Simulation summary

Cs3AgBr4 in #221 by WC → average electron effective mass 0.36 m_e
LiHfRhSi in F-43m by RPA@r2SCAN → ΔE_f -0.75 eV atom⁻¹
B3N2P in #156 by GGA-PBEsol → ΔE_f -0.55 eV atom⁻¹
NaBa4AuC2O10 in #121, at 12 GPa by r²SCAN → mean atomic volume 13.4 Å³/atom
SnSi4C3Ge2 in #8 by HSE06 → mean atomic volume 14.9 Å³/atom
MgLa2 in #63 by r²SCAN → mean atomic volume 34.0 Å³/atom
Pt2Si in #225 by r²SCAN → ρ 15.01 g/cm³, average nearest-neighbor distance 2.468 angstrom, unit-cell parameter a 5.699 angstrom, mean distance between the platinum site and the 4 closest atoms 2.468 angstrom; vs experiment: Pt2Si (I4/mmm): density = 16.268 g/cm³ (X-ray)
MnCo3Ga4 in #123, +3% uniaxial strain parallel to [001] by r²SCAN → theoretical band gap E_g 0.00 eV
ZrAuIn in P63mc by HSE12s → density of electronic states g(E) within roughly 0.2 eV on either side of the Fermi level 0.236 states/eV per atom
Ti2NbAl5 in #139 by r²SCAN → B_0 128 GPa
CeSnO4 in #123, -1.5% (001) biaxial strain by r²SCAN (remark: without LO-TO splitting) → highest-frequency Γ mode without LO–TO splitting 629 cm⁻¹
Bi4Se4I3Cl in Cm by HSE06+D3(BJ) → theoretical band gap E_g 1.84 eV
CaScCu2Si2 in #164 by vdW-DF3-opt2 → ΔE_f -0.57 eV atom⁻¹
InGa4Sb5 in #119 by r2SCAN+SOC → ΔE_f -0.22 eV atom⁻¹
Ba2As in #225 by LDA → density of electronic states g(E) within roughly 0.2 eV on either side of the Fermi level 1.753 states/eV per atom, average Fermi velocity 2.612 10⁵ m/s, intraband plasma frequency ω_p (isotropic average) 3.401 eV, ⟨ρλ⟩ (orientational average) 14.56 10⁻¹⁶ Ω m²
InAsO4 in #141 by LDA → ΔE_f -1.62 eV atom⁻¹; vs experiment: InAsO4 (phase not stated): formation enthalpy = -233.8 kcal/mol (298 K)
ScZrSi4 in #216 by r2SCAN+SOC → mean atomic volume 15.2 Å³/atom
Y3CuPbS7 in P63 by r2SCAN+SOC → harmonic mean of the directional hole effective masses 0.956 m_e
Mg4Mn3RuAl4 in Immm by r²SCAN → density of electronic states g(E) within roughly 0.4 eV on either side of the Fermi level 0.484 states/eV per atom, degree of spin polarisation around E_F -33.41 %, maximum local spin moment 3.546 Bohr magnetons
CoSnPb in #46 by GGA-PBEsol → B_0 102 GPa
TiW2 in #227 by MACE-MPA-0 (machine-learned potential) → mean atomic volume 17.5 Å³/atom
Mn2Co3Al in #65 by MACE-MPA-0 (machine-learned potential) → mean atomic volume 11.8 Å³/atom
Ta2O5 in #59, at 5 GPa by HSE06 → theoretical min. direct gap 4.235 eV; vs experiment: Ta2O5 (Amm2) at ambient pressure: band gap = 4.0 eV (powder, diffuse reflectance)
Ru2Co in #189 by LDA → mean atomic volume 12.0 Å³/atom
Mn3CuN in P-4m2 by HSE06 → net magnetization 0.00 μB/atom
GeSi4 in #74 by r²SCAN → B_0 92 GPa
NbRhNi2 in #123 by rSCAN → ΔE_f -0.38 eV atom⁻¹
Mg2Cd3SeS4 in #8 by GGA-PBEsol → average distance d_avg from Se to the 4 nearest atoms 2.573 angstrom, average distance d_avg from S to the 4 nearest atoms 2.501 angstrom
K2AuBr3Cl in Amm2 by GGA-PBEsol → ΔE_f -1.21 eV atom⁻¹
V4PdZn in #123, at the lattice parameters of V4NiZn by r²SCAN (remark: without LO-TO splitting) → highest-frequency Γ mode without LO–TO splitting 344 cm⁻¹
InGaAl2N4 in #166, at 5 GPa by LDA → theoretical band gap E_g 2.07 eV
MgLa2SiO6 in R-3 by r²SCAN → average electron effective mass 0.89 m_e